At the SCAN+rVV10 level, Au2AgSn6 (space group C2/m) shows an average DOS within approximately ±0.2 eV of the Fermi level of 0.400 states/eV per atom.

At the DFT (PBEsol) level, La$_2$AgAuO$_4$ (space group P$\bar{1}$, No. 2) (+1% uniaxial strain along [010]) (remark: doubtful) shows a hole effective mass (harmonic mean over directions) of 0.747 m_e.

At the DFT (PBEsol) level, MnAuPd (space group I4mm, No. 107) (remark: not the ground state) shows a lowest Γ-point phonon frequency excluding acoustic modes (imaginary reported as negative) of 134.2 cm⁻¹.

According to DFT (PBEsol), tetragonal YNbO4 (space group I41/a) (+1% biaxial strain in the (001) plane) has a volume per atom of 12 Å³ per atom. As measured, unstrained YNbO4 (C2/c) has a volume of 12.36 Å³/atom (diffraction).

According to DFT (PBEsol), Fe$_4$CoSe$_8$ (space group C2/m, No. 12) has an E$_{form}$ of -0.3 eV/atom.

At the HSE06 hybrid DFT level, molybdenum oxytetrafluoride (space group C2/c, No. 15) (remark: doubtful: it includes the strain energy of another functional's geometry) shows an E$_{form}$ of -2.5 eV/atom. As measured, MoOF4 (P21/c) has a formation enthalpy of -1380 kJ/mol, or -2.384 eV/atom.

According to r²SCAN+D3(BJ), naphthalene (space group P2$_1$/c, No. 14) has a lowest Γ-point phonon frequency excluding acoustic modes (imaginary reported as negative) of 61.84 cm⁻¹.

At the HSE06 hybrid DFT level, Os$_2$Sb$_2$TeS (space group P$\bar{1}$, No. 2) (-2.4% uniaxial strain along [010]) shows a calculated E$_{gap}$ of 1.3 eV.

At the r2SCAN meta-GGA level, Cu$_2$CoPbSe$_4$ (space group I$\bar{4}$2m, No. 121) shows a net spin moment of 0.3 μ_B/atom.

At the DFT (PBEsol) level, Ge$_4$STe$_3$ (space group R3m, No. 160) shows a bulk elastic modulus of 45 GPa.

According to HSE06 hybrid DFT, Rb$_3$VSeTe$_3$ (space group R3m, No. 160) has a calculated E$_{gap}$ of 1.6 eV.

According to DFT (PBEsol), Cu$_4$AsN$_7$ (space group R3, No. 146) has an average DOS within approximately ±0.4 eV of the Fermi level of 0.286 states/eV per atom.

According to DFT-LDA, ZnLuAlS$_4$ (space group I$\bar{4}$, No. 82) has a volume per atom of 20 Å³ per atom.

At the HSE06 hybrid DFT level, SrCaFe$_2$O$_4$ (space group I4/mmm, No. 139) shows a largest single-site spin moment (m$_{max}$) of 3.665 Bohr magnetons.

According to GAM, H2AlCl5 (space group P1, no. 1) (remark: doubtful: it includes the strain energy of another functional's geometry) has an E$_{form}$ of -0.9 eV/atom.

At the HSE06 hybrid DFT level, BaMg$_2$LaFe (space group P4/mmm, No. 123) (+1% biaxial strain in the (001) plane) shows an average DOS within approximately ±0.2 eV of the Fermi level of 0.486 states/eV per atom.